Computed values

With r2SCAN, we obtain for TiMnSb4 (I422, #97) an energy of formation of -0.21 eV per atom. With r2SCAN, we obtain for GdMg4Pt (P-62m, #189) a largest atomic moment of 7.29 μB, a magnetisation of 0.70 T, a size of the spin polarisation at Fermi level of 10 % and a lead of parallel spins over the best other order of 20 meV per magnetic atom. Calculations on LaPtAu (Pnma, #62) with r2SCAN yield a density of 13.02 g/cm³, an energy above competing phases of -7 meV/atom, a cohesive energy of 5.39 eV/atom and a states at Fermi level of 0.38 per eV per atom. Measurements on RbOs2O6 (Fd-3m) find a volume of 14.37 Å³/atom (300 K, diffraction). Calculations on RbOs2O6 (Fd-3m) with r2SCAN+rVV10 yield a volume of 14.2 Å³ per atom. With r2SCANh, we obtain for monoclinic barium bismuth oxide (C2/m, #12) an energy of formation of -1.97 eV per atom. Calculations on NaBaPb6 (P4/mmm) with r2SCAN+rVV10 yield a volume of 30.7 Å³ per atom. Calculations on AgSn3SbTe5 (P3m1, #156) with r2SCAN+rVV10 yield a calculated band gap of 0.21 eV. Calculations on Li2CaAs2 (I4/mmm) with HSEsol yield a calculated band gap of 0.00 eV. Calculations on CsLiZn2Br6 (P1, #1) with r2SCAN+rVV10 yield an energy of formation of -1.40 eV per atom. With HSE06, we obtain for BaAg2TiSe4 (Ama2, #40) a calculated least direct gap of 1.86 eV. With r2SCAN, we obtain for NaCu4Te4 (P-6m2, #187) a net moment of 0.00 μB per atom. Measurements on InTaO4 (P2/c) find a highest zone-centre phonon of 829 cm⁻¹ (powder, Raman scattering). With r2SCAN, we obtain for wolframite indium orthotantalate (remark: without LO-TO splitting) a top optical phonon of 821 cm⁻¹. Calculations on monoclinic potassium hexabromorhenate(IV) with r2SCAN+rVV10 yield a net moment of 0.00 μB per atom. With r2SCAN, we obtain for Co8P (I4/mmm) a largest atomic moment of 1.88 μB, a magnetisation of 1.69 T, a size of the spin polarisation at Fermi level of 63 % and a lead of parallel spins over the best other order of 207 meV per magnetic atom. Calculations on Se4SCl2 (P1, #1) with r2SCAN+rVV10 yield an energy of formation of -0.14 eV per atom. Calculations on ordered W0.5Mo0.5Ni4 (P4/m, #83) with r2SCAN yield a net moment of 0.00 μB per atom.